Simulation summary

r2SCAN meta-GGA predicts that Cr$_{2}$Ti$_{4}$Li$_{3}$O$_{13}$ in C2/m, #12 has a maximum local spin moment of 2.490 μB.
r2SCAN meta-GGA predicts that NiFe2IrO6 in P-1 has a maximum local spin moment of 4.000 μB.
PBE+U gives FeNaO$_{2}$ in C2/m, #12 ((001) in-plane biaxial strain of -2%) a maximum local spin moment of 4.174 μB. Experiment gives unstrained FeNaO2 (β, Pna21) an ordered moment of 4.2 μB (for Fe, 290 K).
r2SCAN meta-GGA gives Zn$_{2}$Cr$_{3}$LiO$_{8}$ in R$\bar{3}$m, #166 a maximum local spin moment of 2.440 μB.
DFT (PBEsol) predicts that Co$_{4}$CdO$_{5}$ in Cm, #8 has a maximum local spin moment of 2.229 μB.
r2SCAN+rVV10 predicts that SnCoNa$_{2}$O$_{4}$ in C2/m, #12 ((001) in-plane biaxial strain of +2%) has a maximum local spin moment of 2.583 μB.
r2SCAN meta-GGA predicts that NdSb in I4/mmm has a maximum local spin moment of 2.804 μB. Experiment gives NdSb (Fm-3m) an ordered moment of 2.9 μB (for Nd, give or take 0.2).
PBE+U predicts that ZnCo$_{2}$Cs$_{2}$O$_{4}$ in C2/c, #15 has a maximum local spin moment of 2.610 μB.
r2SCAN meta-GGA gives K3CaNi2F9 in P4/mmm a maximum local spin moment of 1.780 μB.
DFT (PBE) gives Sc2TiFeO6 in Amm2 a maximum local spin moment of 3.440 μB.
r2SCAN meta-GGA predicts that Sr3Mn10O17 in R-3m has a maximum local spin moment of 4.350 μB.
DFT (PBE) predicts that CaFe2Ga6Al3 in P6/mmm has a maximum local spin moment of 0.710 μB.
r2SCAN+rVV10 predicts that CrBr3 in R-3 has a maximum local spin moment of 2.846 μB. In experiments on it, the ordered moment is 2.74 μB (rhombohedral layered, for Cr, 6 K, neutron powder diffraction).
PBE+U predicts that CoAgGe$_{2}$O$_{6}$ in C2/c, #15 has a maximum local spin moment of 3.070 μB.
r2SCAN meta-GGA gives Cu2CoSiO4 in Pmn21 a maximum local spin moment of 2.620 μB.
DFT (PBE) gives CeOCl in Cmme, #67 a maximum local spin moment of 0.949 μB.